Calculations on RbF2 (I4/mmm) (using the CsF2 cell parameters) with GGA-PBEsol yield a near-Fermi-level density of states (DOS, window half-width ≈ 0.2 eV) of 1.082 states/eV per atom and a mean carrier speed at the Fermi energy of 1.888 10⁵ m/s. With HSE, we obtain for SnSi5 (I-4m2) (+3.6% [110] uniaxial strain, lateral dimensions fixed) a calculated minimum direct energy gap of 0.831 eV. Calculations on Nb2Ba2Se2OF2 (I4/mmm) with MACE-MPA-0 (machine-learned potential) yield a G_VRH of 29.13 GPa, an E_VRH of 77.89 GPa, an elastic stiffness constant C11 of 158.2 GPa, an elastic stiffness constant C12 of 69.37 GPa, an elastic stiffness constant C13 of 50.04 GPa and an elastic stiffness constant C33 of 93.42 GPa. With r²SCAN, we obtain for Be3Cd2Zn2Te7 (R3m) (remark: without LO-TO splitting) a highest optical phonon frequency at Γ of 479 cm-1. With rev-vdW-DF2, we obtain for ordered LiInS1.5Se0.5 (C2) a hole conductivity effective mass (directional harmonic mean) of 0.565 mₑ. With r²SCAN, we obtain for Ti3Si4C7 (R3m) (-2% biaxial strain in the (10-10) plane) a wavenumber of the lowest-lying optical phonon at the Brillouin zone centre (negative if imaginary) of 36.33 cm-1, an ε∞ (isotropic average) of 11.06 and an orientationally averaged refractive index in the long-wavelength limit of 3.326. Calculations on As3Se2 (R-3m) with PET-OMat-S (machine-learned potential) yield an average volume per atom of 22.5 Å³ per atom. With HSE, we obtain for CoLaSi3 (Fmm2) a near-Fermi-level density of states (DOS, window half-width ≈ 0.4 eV) of 0.267 states/eV per atom. With CHGNet 0.3.0 (machine-learned potential), we obtain for AuCuBa2 (P6_3/mmc) (+0.75% uniaxial deformation along [1-100]) an E_strain of 0.137 meV per atom and a stress along the uniaxial loading direction (positive for tension) of 0.149 GPa. With rVV10, we obtain for HgTe (F-43m) (+1.2% biaxial strain in the (001) plane) an average volume per atom of 37.6 Å³ per atom. Experimentally, unstrained HgTe (F-43m) has a volume of 33.70 Å³/atom (diffraction). With SCAN+rVV10, we obtain for InCa2O3Cl (P4/nmm) an average volume per atom of 15.9 Å³ per atom. Calculations on NiMoGe (Imma) with GGA-PBEsol (remark: without LO-TO splitting) yield a highest optical phonon frequency at Γ of 409 cm-1. Calculations on Nb2Cr3Co (R-3m) with GGA-PBEsol yield an incompressibility of 246 GPa. With GGA-PBEsol, we obtain for ordered In0.5Ga2.5N2As (P1) a wavenumber of the lowest-lying optical phonon at the Brillouin zone centre (negative if imaginary) of 77.61 cm-1. Calculations on CuSr2N2 (I4/mmm) with GGA-PBEsol yield an incompressibility of 77 GPa. With HSE, we obtain for AlB2-type TiB2 (-2.25% uniaxial deformation along [11-20]) a near-Fermi-level density of states (DOS, window half-width ≈ 0.2 eV) of 0.099 states/eV per atom, an E_strain of 9.282 meV per atom and a stress along the uniaxial loading direction (positive for tension) of -16.00 GPa.